Computed values

Q: What does GGA-PBEsol give for B20 CrGe [P213]?
A: The bulk modulus is 172 GPa.

Q: What does HSE give for orthorhombic BaZn(CN2)2 [Pbca]?
A: The computed least direct gap is 5.16 eV and the computed band gap with spin-orbit coupling is 5.04 eV.

Q: What does r²SCAN give for orthorhombic Ca3RhGa3 [Cmcm]?
A: The net moment is 0.00 μB/atom.

Task: estimate the r²SCAN result for an isolated Mg impurity in AlB2-type ZrB2 [P6/mmm].
Answer: heat of solution of Mg -0.46 eV, heat of solution of Mg at saturation 0.08 eV and change of volume by one atom of Mg -1.8 Å³

Task: estimate the r2SCAN+D4 result for NbS3-I [P-1].
Answer: volume 19.4 Å³/atom

Task: estimate the r²SCAN result for 3C-AlN.
Answer: shear modulus 132 GPa and Young's modulus 328 GPa
In the lab, AlN (P63mc) shows a shear modulus of 135 GPa (isotropic average of measured elastic constants) and a Young's modulus of 340 GPa.

Q: What does RPBE give for the (0 0 1) face of orthorhombic Ta4NbMo3 [Pmmm]?
A: The adsorption energy of H by RPBE is -0.868 eV.

Task: estimate the r2SCAN+rVV10 result for InSb-IV [Cmcm].
Answer: bulk modulus 43 GPa
In the lab, InSb (phase not stated) shows a bulk modulus of 47.9 GPa (77.6 K, from single-crystal elastic constants).

Task: estimate the r2SCAN+rVV10 result for cubic Ag3Sn2Si3P6 [I-43m].
Answer: volume 19.9 Å³/atom
In the lab, it shows a volume of 19.60 Å³/atom (diffraction).

Q: What does r2SCAN+rVV10 give for NH4NO3 phase II?
A: The volume is 8.1 Å³/atom.
Experimentally, NH4NO3 (P42) has a volume of 8.65 Å³/atom (123 K, diffraction).

Task: estimate the RPBE result for the (11-2) surface of Cd2InBi5 [Cm].
Answer: surface energy 0.17 J/m2

Q: What does r²SCAN give for BaSrZrSnO6 [F-43m]?
A: The shear modulus is 99 GPa and the Young's modulus is 247 GPa.